## SrY2O4 [Fd-3m]
DFT (PBEsol) results
volume: 16.3 Å³ per atom
measured: SrY2O4 (Pnma): volume = 14.58 Å³/atom (diffraction)

## Ba₂MgAg₃Sn₄ [C222, orthorhombic], point defect Al(Sn) (site 1 of 3), 1 out of 12
hybrid DFT (HSE06) results
substitution energy: 0.37 eV

## Ga₅Al₂P₇ [Cm, monoclinic], point defect Ga(P)⁰ (site 4 of 7), 42-atom supercell
DD-PBE0 results
remark: doubtful: the moment doesn't fit the electron count, so bands are partly filled on this k-mesh
computed widest gap near the Fermi level: 0.899 eV
computed gap between filled and empty levels: 0.000 eV
net spin moment of the cell: 1.5 μB
largest spin moment on one atom: 0.209 μB

## LuGe₂TaO₈ [I4̄, tetragonal]
HSE12 results
computed widest gap near the Fermi level: 5.705 eV
computed gap between filled and empty levels: 5.705 eV

## Cd3Zn5Te8 [R3m], neutral Te vacancy (site 1 of 8), 48-atom cell, from the pure elements
PET-OMat-S+D3(BJ) (machine-learned potential) results
defect formation energy: 3.03 eV

## Sr₃AsBi(100) [Pmmn, orthorhombic], slab thickness = 4.8 Å
DFT (LDA) results
computed band gap: 0.00 eV

## LaZn2In, (001) film, about 8 Å thick (on the ordered crystal's own axes), with Al for the outermost In
vdW-DF2 results
work function: 2.98 eV

## HfZrVSe₆ [R3, rhombohedral]
MS-B86bl results
remark: doubtful: it includes the strain energy of another functional's geometry
energy of formation: -1.05 eV per atom

## Ag4Al [C2/m], Zn substituting for Ag, 1 in 24
DFT (PBEsol) results
substitution energy: -0.06 eV

## In₅N₂PAs₂(100) [Imm2, orthorhombic], slab thickness = 5.9 Å
DFT (PBEsol) results
electron affinity: 4.41 eV

## calcium stannate [R3̄, rhombohedral]
SCAN+rVV10 results
remark: doubtful: it includes the strain energy of another functional's geometry
energy of formation: -2.57 eV per atom

## VMn₃Te₈, point defect Cr(Mn) in a sheet, 1 out of 9
DFT (r2SCAN) results
substitution energy: 0.04 eV

## Zr2NbSe6 [C2/m], sheet, 1 layer
DFT (LDA) results
remark: doubtful: it includes the strain energy of another functional's geometry
energy of formation: -1.13 eV per atom

## Pt₅AgSi [P4/mmm, tetragonal], point defect Ga(Si), 1 out of 4
DFT (r2SCAN) results
substitution energy: 1.11 eV

## WMo₂S₄Te₂ [Cm, monoclinic]
rVV10 results
volume: 21.2 Å³ per atom

## In2Ga2AlSb5 [I-4m2], (100) surface, 8.9 Å film
hybrid DFT (HSE06) results
electron affinity: 3.78 eV